First-principles data

AuIn₂AsS₂ (space group I-4m2, no. 119) was studied in optB88-vdW, where its cell volume per atom equals 27.0 Å3/atom.
HfPt₃Zn₂ (space group P4/mmm, no. 123) was studied in r2SCAN meta-GGA (remark: doubtful: it relaxed to a cell whose proportions differ from the given one's by over 8%), where its cell volume per atom equals 15.4 Å3/atom.
C30H18 (space group P21/c) was studied in HSE06+D3, where its cell volume per atom equals 9.4 Å3/atom. When it is measured, the volume is 9.30 Å³/atom (100 K, diffraction).
Within DFT (PBEsol), TiW₂Mn (space group P4/nmm, no. 129) ((001) in-plane biaxial strain of -1.2%) is found to have a cell volume per atom of 14.1 Å3/atom.
Within r2SCAN meta-GGA, Y₅Rh₂O₁₂ (space group C2/m, no. 12) (at 8 GPa) is found to have a cell volume per atom of 12.5 Å3/atom.
Li₃PSe₄ (lithium tetraselenophosphate) (space group Pmn2₁, no. 31) was studied in PBE0, where its cell volume per atom equals 23.2 Å3/atom.
Within r2SCAN meta-GGA, KPdF₆ (space group R-3m, no. 166) is found to have a cell volume per atom of 14.3 Å3/atom.
Within r2SCAN meta-GGA, SrAlGeH (space group P3m1, no. 156) ((10-10) in-plane biaxial strain of -1%) is found to have a cell volume per atom of 19.1 Å3/atom.
Mg3Sc4Al (space group P4/mmm) was studied in rVV10, where its cell volume per atom equals 21.9 Å3/atom.
HfTiNi (space group Pnma) was studied in SevenNet-l3i5 (machine-learned potential), where its cell volume per atom equals 16.6 Å3/atom.
Within PET-MAD-S 1.6 (machine-learned potential), InS (space group Pm-3m) is found to have a cell volume per atom of 20.6 Å3/atom. Experimentally, InS (Pnnm) has a volume of 23.29 Å³/atom (diffraction).
W₆PtCu (space group P4/mmm, no. 123) was studied in MACE-MPA-0 (machine-learned potential), where its cell volume per atom equals 15.3 Å3/atom.